We ran PBE on monoclinic HfO2 and found that its cell length a is 5.141 Å, its unit cell dimension b is 5.190 Å, its lattice parameter c is 5.325 Å, its ρ is 9.984 g cm⁻³, its average nearest-neighbor distance is 2.080 Å and its β (conventional cell) is 99.69 °. When HfO2 (P21/c) is measured, a = 5.117, b = 5.175, c = 5.291 Å (on the paper's own axes) and the density is 10.3 g/cm³ (monoclinic, powder).

We ran PBEsol on SnSi5 (space group P-3m1) and found that its cell length a is 3.946 Å and its lattice parameter c is 19.67 Å.

We ran r²SCAN on ZnCdO2 (space group P4/mmm) and found that its cell length a is 3.201 Å, its lattice parameter c is 4.515 Å, its ρ is 7.528 g cm⁻³, its average nearest-neighbor distance is 2.258 Å and its separation of the closest pair of atoms is 2.258 Å.

When Ti3IrSi4 (space group Pm) is calculated with r²SCAN, the cell length a is 4.915 Å, the unit cell dimension b is 3.759 Å and the lattice parameter c is 6.223 Å.

When ScGaAl2N4 (space group Pm) is calculated with PBEsol, the cell length a is 5.099 Å, the unit cell dimension b is 3.222 Å and the lattice parameter c is 5.631 Å.

We ran PBEsol on TiNb2TaSi4 (space group Pmm2) and found that its cell length a is 3.351 Å, its unit cell dimension b is 7.791 Å and its lattice parameter c is 4.688 Å.

We ran PBE on Y4Sc8In4CN15 (space group Fmm2) and found that its cell length a is 9.381 Å, its unit cell dimension b is 9.390 Å and its lattice parameter c is 18.66 Å.

When orthorhombic SiP (space group Cmc21) is calculated with PBE+D3(BJ), the cell length a is 3.505 Å, the unit cell dimension b is 20.38 Å, the lattice parameter c is 13.18 Å, the ρ is 2.500 g cm⁻³, the average nearest-neighbor distance is 2.263 Å and the average interlayer distance d is 6.589 Å. Measurements on it find a = 3.526, b = 20.563, c = 13.666 Å (single crystal, 293 K, single-crystal X-ray diffraction, on the paper's own axes) and a density of 2.4 g/cm³ (powder).

When zinc on the lithium site (Zn_Li) in LiAlPI (space group R3m) (14.3% Zn) is calculated with LDA, the cell length a is 4.192 Å, the lattice parameter c is 19.67 Å, the average nearest-neighbor distance at the 3-coordinate dopant site is 2.319 Å and the per-atom volume change ΔV/V0 is 1.063 %.

We ran PBE on In2O3 (space group C2/m) and found that its cell length a is 12.32 Å, its unit cell dimension b is 3.364 Å, its lattice parameter c is 6.922 Å, its ρ is 6.693 g cm⁻³, its average nearest-neighbor distance is 2.111 Å and its β (conventional cell) is 106.2 °. Experiment gives In2O3 (bixbyite, Ia-3) a density of 7.17 g/cm³ (theoretical (X-ray) density).

When TaCu (space group R-3m) is calculated with PBEsol, the cell length a is 2.755 Å, the lattice parameter c is 13.66 Å, the ρ is 13.56 g cm⁻³, the average nearest-neighbor distance is 2.755 Å and the separation of the closest pair of atoms is 2.755 Å.

When a (110) film of PtFe (about 8 Å thick) is calculated with PBEsol, the cell length a is 3.732 Å, the unit cell dimension b is 3.804 Å, the average nearest-neighbor distance is 2.605 Å and the z_max − z_min of the atomic positions is 5.617 Å.

When Sn substituting for Ga (site 4 of 4) in Ga4Al4P3As5 (space group Pm) (1 in 8) is calculated with PBEsol, the cell length a is 6.879 Å, the unit cell dimension b is 3.977 Å, the lattice parameter c is 12.98 Å, the average nearest-neighbor distance at the 4-coordinate dopant site is 2.590 Å and the per-atom volume change ΔV/V0 is 1.893 %.

We ran PBE+D3(BJ) on Te substituting for Se in In2SeS (space group P-6m2) (1 in 8) and found that its cell length a is 3.973 Å, its lattice parameter c is 16.45 Å, its average nearest-neighbor distance at the 3-coordinate dopant site is 2.801 Å and its per-atom volume change ΔV/V0 is 1.406 %.

We ran PBEsol on zinc on the aluminum site (Zn_Al) (site 1 of 3) in InAl3As4 (space group Cm) (8.33% Zn) and found that its cell length a is 13.57 Å, its unit cell dimension b is 4.068 Å, its lattice parameter c is 7.070 Å, its average nearest-neighbor distance at the 4-coordinate dopant site is 2.453 Å and its per-atom volume change ΔV/V0 is -0.320 %.

When Bi substituting for Se (site 2 of 3) in ZnCr2O2Se2 (space group Cm) (1 in 8) is calculated with PBEsol, the cell length a is 12.18 Å, the unit cell dimension b is 6.516 Å, the lattice parameter c is 6.581 Å, the average nearest-neighbor distance at the 4-coordinate dopant site is 2.755 Å and the per-atom volume change ΔV/V0 is 1.800 %.